First-principles data

When Eu₃GdNaS₅ [No. 8] is calculated with PBE, the net spin moment is 1.40 μB/atom. When PbMn2O4 [C2221] is calculated with r2SCAN+U+rVV10, the net spin moment is 0.00 μB/atom. We ran r2SCAN+rVV10 on BaRh₂Sb [No. 194] and found that its net spin moment is 0.00 μB/atom. When C15 Bi₂K is calculated with r2SCAN, the net spin moment is 0.00 μB/atom. We ran LAK on MgPRb [No. 129] and found that its net spin moment is 0.00 μB/atom. We ran r2SCAN on C₄CaN₄Zn [No. 125] and found that its net spin moment is 0.00 μB/atom. When AgAuS [No. 57] is calculated with PBEsol, the net spin moment is 0.00 μB/atom. We ran r2SCAN on Cu5ScS4 [P-42m] and found that its net spin moment is 0.00 μB/atom. We ran PBE on InPd₉ [No. 83] and found that its net spin moment is 0.00 μB/atom. When Sr2Ca2Ag [I4/mmm] is calculated with r2SCAN, the net spin moment is 0.00 μB/atom. We ran PBE on Eu₂O₆ScTa [No. 14] and found that its net spin moment is 0.00 μB/atom. We ran r2SCANh on Ba₂BeH₆ [No. 225] and found that its net spin moment is 0.00 μB/atom. When CsO₄SrV [No. 11] is calculated with PBE, the net spin moment is 0.00 μB/atom. We ran r2SCAN on ScZrAl2 [R3m] and found that its net spin moment is 0.06 μB/atom. When B₄CGd₂ [No. 71] is calculated with r2SCAN, the net spin moment is 0.00 μB/atom. When K2CuAuBr6 [P21/c] is calculated with r2SCAN+rVV10, the net spin moment is 0.00 μB/atom. When Ba3Co2O6(O2) [P2/m] is calculated with r2SCAN+U, the net spin moment is 0.00 μB/atom. We ran r2SCAN on Co₂CsO₈P₂ [No. 23] and found that its net spin moment is 0.00 μB/atom. As measured, FeMn2O6Sb (ilmenite-type, Fe/Sb disordered, R-3) has a saturation moment per atom of 0.435 μB (ceramic, 10 K, SQUID magnetometry). When FeMn₂O₆Sb [No. 146] is calculated with r2SCAN, the net spin moment is 0.50 μB/atom. When BeCu₂Mn₂P₂ [No. 63] is calculated with r2SCAN+rVV10, the net spin moment is 0.00 μB/atom. When La₂O₅Pt₂ [No. 84] is calculated with r2SCAN, the net spin moment is 0.00 μB/atom. We ran PBE on Hf3Ni2Sn3 [Amm2] and found that its net spin moment is 0.00 μB/atom. When Ni3Fe3Se5S3 [Cm] is calculated with r2SCAN, the net spin moment is 0.02 μB/atom. We ran PBE on CrLi₂MnS₄ [No. 7] and found that its net spin moment is 0.00 μB/atom. We ran PBE on KNaO₃Se [No. 173] and found that its net spin moment is 0.00 μB/atom. When Cs₃₄S₂₄Sr₇ [No. 1] is calculated with r2SCAN, the net spin moment is 0.00 μB/atom. When BiHf₅Ni₂ [No. 140] is calculated with r2SCAN, the net spin moment is 0.13 μB/atom. When ClCuF [No. 4] is calculated with r2SCAN, the net spin moment is 0.00 μB/atom. When Ba3MgPa2O9 [Cm] is calculated with r2SCAN, the net spin moment is 0.00 μB/atom. When Na5V3O8 [P1] is calculated with r2SCAN, the net spin moment is 0.25 μB/atom. When AlCaInP₂ [No. 186] is calculated with r2SCAN, the net spin moment is 0.00 μB/atom. When LaTeI [Pmmn] is calculated with r2SCAN+rVV10, the net spin moment is 0.00 μB/atom.